Calculated properties

[LDA] C4H6I2N2Zn [Cmcm], under 0.5 GPa pressure: computed bandgap = 3.62 eV
[r²SCAN] Na3TaO4 [I-42m]: formation energy per atom = -2.47 eV per atom
[rev-vdW-DF2+U] Mn3FePb2F12 [C2]: total magnetic moment per atom = 1.06 μB/atom
[GAM] Bi2WO6 [Aea2], -4.5% (001) biaxial strain, out-of-plane dimension fixed (remark: doubtful): electron effective mass = 1.92 m_e
[r²SCAN] ScGe3 [P63/mmc] (remark: doubtful): DOS within ~0.2 eV of E_F = 0.527 states/eV per atom
[SevenNet-0 (machine-learned potential)] Al2GeSe [I-42d]: Hill shear modulus = 17.24 GPa, Hill-averaged Young's modulus = 46.20 GPa, elastic modulus C11 = 66.59 GPa, elastic modulus C12 = 45.97 GPa, elastic modulus C13 = 38.57 GPa, elastic modulus C33 = 57.88 GPa
[GGA-PBEsol] Au6ZnGa [P-6m2]: formation energy per atom = -0.12 eV per atom
[GFN1-xTB (tight binding)] ordered Ga0.25Al0.75P0.75Sb0.25 [R3m]: min. optical phonon freq. at Γ (imag. as negative) = 70.20 1/cm
[M06-SX] NaHg2AlS4 [I-42m]: computed direct band gap = 2.299 eV
[r²SCAN] MgPbP2 [I-42d], uniaxial [001] strain of +2.4%, laterally clamped: electron effective mass = 0.09 m_e
[r²SCAN] Cd2Hg4Se3Te3 [P3m1]: elastic modulus C44 = 12.08 GPa, Poisson's ratio (Voigt–Reuss–Hill average) = 0.360, v_L (polycrystal) = 2.986 km/s, polycrystalline shear wave velocity = 1.398 km/s, θ_D from the mean sound velocity = 147.0 K
[LDA] Ta2Cr [I4/mmm]: DOS within ~0.2 eV of E_F = 1.162 states/eV per atom, Fermi velocity averaged over the Fermi surface = 3.809 10⁵ m/s
[GGA-PBEsol] BeCdSeTe [P3m1]: mass density = 5.451 g/cc, average nearest-neighbor distance ⟨d_NN⟩ = 2.380 Å, lattice constant a = 4.106 Å, lattice constant c = 6.845 Å, average of the 4 shortest interatomic distances from the Be site = 2.423 Å
[GGA-PBEsol] In8Al2P8BiSb [Pm]: computed bandgap = 0.00 eV
[B1WC] NiWO4 [P2/c]: max. atomic spin moment m_s = 1.686 μB; vs observed: ordered moment = 2.25 μB (single crystal, for Ni, single-crystal neutron diffraction)
[GGA-PBEsol] V2Ir3Zn [P4/mmm], at 1.5 GPa: average volume per atom = 13.4 A^3/atom
[GGA-PBEsol] MgTaIr2 [Fm-3m]: reflectivity R(λ = 589 nm) = 46.34 %, refractive index at 589 nm = 3.505, k at 589 nm = 2.415, refractive index at 193 nm = 1.416, k at 193 nm = 2.406
[HSE06] RhPt8 [I4/mmm], uniaxial strain ∥ [001]: -1.5%: DOS within ~0.2 eV of E_F = 1.402 states/eV per atom, strain energy per atom = 0.720 meV/atom, stress along the uniaxial loading direction (positive for tension) = -1.265 GPa
[PET-OMAD-S (machine-learned potential)] Mg3Cd3S4Se2 [P3m1]: Hill shear modulus = 15.05 GPa, Hill-averaged Young's modulus = 41.30 GPa, elastic modulus C11 = 75.54 GPa, elastic modulus C12 = 47.14 GPa, elastic modulus C13 = 39.19 GPa, elastic modulus C33 = 82.42 GPa
[HSE06] cubic CaSiO3 perovskite: computed direct band gap = 6.982 eV
[GGA-PBEsol] SrHfGe2O6 [F-43m]: formation energy per atom = -2.32 eV per atom
[GGA-PBEsol] Cd5SnS5Se [Pm], same cell size and shape as Pb5SnS5Se: electron effective mass = 0.31 m_e
[r²SCAN] TiRu3Al5 [Imm2], under 10 GPa pressure: average volume per atom = 15.7 A^3/atom
[OFR2] TaIr2 [Fd-3m]: average volume per atom = 15.8 A^3/atom
[r²SCAN] Fe7Au9 [I4/mmm] (remark: not the ground state): average volume per atom = 15.6 A^3/atom
[TASK] InGa3PSb3 [Amm2], -1.5% biaxial strain in the (100) plane (remark: doubtful): k at 589 nm = 0.461
[rVV10] C8H12 [C2/c], under 4 GPa pressure: average volume per atom = 6.7 A^3/atom; vs observed: C8H12 (C2/c) at ambient pressure: volume = 7.89 Å³/atom (133 K, diffraction)
[optB88-vdW] Ba3Ag2Bi4 [C2/m]: DOS within ~0.2 eV of E_F = 0.297 states/eV per atom
[GGA-PBEsol] Ba2FePbC6 [P4/mmm]: mass density = 6.407 g/cc, average nearest-neighbor distance ⟨d_NN⟩ = 2.202 Å, lattice constant a = 4.262 Å, lattice constant c = 8.700 Å, C-site bond distance averaged over the first neighbor shell = 2.064 Å
[MS-PBEl] NiTa2F12 [P-1]: total magnetic moment per atom = 0.13 μB/atom
[GGA-PBEsol] Sr2RhCdN [P4/mmm], uniaxial strain ∥ [001]: +2%: average volume per atom = 22.3 A^3/atom
[BLYP] Sr2Pt2SiGe5 [Amm2]: DOS within ~0.2 eV of E_F = 0.326 states/eV per atom